{"compound": "δ-AuSn", "space_group": "P63/mmc", "system": "+3% biaxial strain in the (10-10) plane", "method": "PBE", "near-Fermi-level density of states (DOS, window half-width ≈ 0.2 eV) [states/eV per atom]": 0.346, "avg. Fermi velocity vF [10⁵ m/s]": 10.95}
{"compound": "Al3PAs2", "space_group": "P3m1, trigonal", "method": "PBEsol", "E_f [eV/atom]": -0.5}
{"compound": "fcc Ag", "method": "GFN1-xTB (tight binding)", "average volume per atom [Å³/atom]": 19, "lab value": "volume = 17.06 Å³/atom (diffraction)"}
{"compound": "TaW", "space_group": "Cmmm, orthorhombic", "system": "(001) biaxial strain, ε∥ = +2.4%, ε⊥ = 0", "method": "EAM (force field)", "E_strained − E_unstrained [meV/atom]": 31.79, "mean in-plane stress σ∥ (positive = tensile) [GPa]": 11.89}
{"compound": "SrSnO3", "space_group": "Imma, orthorhombic", "method": "rev-vdW-DF2", "CBM effective mass [m_e]": 0.34}
{"compound": "InCuSn", "space_group": "I4/mmm, tetragonal", "method": "PET-MAD-S 1.6 (machine-learned potential)", "remark": "without LO-TO splitting", "highest optical phonon frequency at Γ [1/cm]": 149}
{"compound": "CaAl2SnO6", "space_group": "R32, rhombohedral", "system": "at 5 gigapascals", "method": "r2SCAN", "average volume per atom [Å³/atom]": 10}
{"compound": "SnSe2", "space_group": "Fd-3m, cubic", "system": "same cell size and shape as SnS2", "method": "PBEsol+SOC", "near-Fermi-level density of states (DOS, window half-width ≈ 0.4 eV) [states/eV per atom]": 0.228}
{"compound": "TlCl", "space_group": "Fm-3m, cubic", "system": "+2.25% uniaxial deformation along [001], cell otherwise fixed", "method": "GW (G0W0 from PBE)", "theoretical min. direct gap [eV]": 4.040, "lab value": "unstrained TlCl (Pm-3m): smallest direct gap = 3.42 eV"}
{"compound": "wurtzite LiF", "system": "(11-20) in-plane biaxial strain of -1%", "method": "GW (G0W0 from PBE)", "theoretical min. direct gap [eV]": 12.03, "lab value": "unstrained LiF (NaCl structure, Fm-3m): band gap = 13.6 eV"}
{"compound": "Fe4Co3Ni", "space_group": "Im-3m, cubic", "system": "uniaxially strained by -1% along [111]", "method": "PET-OMat-S (machine-learned potential)", "E_strained − E_unstrained [meV/atom]": 1.047, "uniaxial stress (tension positive) [GPa]": -2.980}
{"compound": "wurtzite ZnSe", "system": "(0001) in-plane biaxial strain of +1.5%", "method": "PBE", "average volume per atom [Å³/atom]": 25, "lab value": "unstrained ZnSe (P63mc): volume = 22.39 Å³/atom (diffraction)"}
{"compound": "Sc3Ga2N5", "space_group": "I4/mmm, tetragonal", "system": "(001) in-plane biaxial strain of -1.2%", "method": "PET-OMat-S+D3(BJ) (machine-learned potential)", "average volume per atom [Å³/atom]": 11}
{"compound": "GaAlNSb", "space_group": "P-6m2", "method": "SevenNet-0 (machine-learned potential)", "E_f [eV/atom]": 0.6}
{"compound": "BaZrO2", "space_group": "R3m", "system": "-2% uniaxial strain along [0001]", "method": "rev-vdW-DF2", "remark": "doubtful", "near-Fermi-level density of states (DOS, window half-width ≈ 0.2 eV) [states/eV per atom]": 0.343}
{"compound": "CaMgF4", "space_group": "Cmmm, orthorhombic", "system": "uniaxially strained by +2.4% along [100]", "method": "PBEsol", "average volume per atom [Å³/atom]": 13}
{"compound": "In2GaTe2Se", "space_group": "Immm", "system": "at 2 GPa", "method": "r2SCAN", "a-axis lattice constant [Å]": 4.163, "unit cell dimension b [Å]": 6.022, "cell length c [Å]": 12.50, "calculated density [g/cm³]": 6.714, "avg. NN distance rNN [Å]": 2.890, "smallest first-neighbour distance of selenium [Å]": 2.866}
{"compound": "Ca2SeSO6", "space_group": "Pmn21", "system": "+2.4% biaxial strain in the (001) plane", "method": "PET-OMat-S+D3(BJ) (machine-learned potential)", "E_strained − E_unstrained [meV/atom]": 2.984, "mean in-plane stress σ∥ (positive = tensile) [GPa]": 1.401}
{"compound": "Ga2AlN3", "space_group": "P3m1", "system": "+1% biaxial strain in the (0001) plane", "method": "r2SCAN", "hole effective mass (harmonic mean over directions) [m_e]": 0.469}
{"compound": "Cr6PGe5", "space_group": "R32, rhombohedral", "method": "PBE", "near-Fermi-level density of states (DOS, window half-width ≈ 0.4 eV) [states/eV per atom]": 0.827}
{"compound": "pyrophanite (MnTiO3)", "space_group": "R-3, rhombohedral", "system": "(0001) in-plane biaxial strain of -1.5%", "method": "PBEsol", "average volume per atom [Å³/atom]": 10, "lab value": "unstrained MnTiO3 (R-3): volume = 10.89 Å³/atom (diffraction)"}
{"compound": "InGaAlP3", "space_group": "P3m1", "system": "-2.25% uniaxial strain along [1-100], other dimensions held", "method": "GFN1-xTB (tight binding)", "remark": "without LO-TO splitting", "highest optical phonon frequency at Γ [1/cm]": 399}
{"compound": "Rb2TeCl3I3", "space_group": "R3m, rhombohedral", "method": "HSE06@PBE", "theoretical band gap [eV]": 2.4}
{"compound": "Ti4Ru5Ni", "space_group": "P4/mmm, tetragonal", "system": "(110) in-plane biaxial strain of -1.5%", "method": "PBE", "total magnetic moment per atom [μB/atom]": 0.1}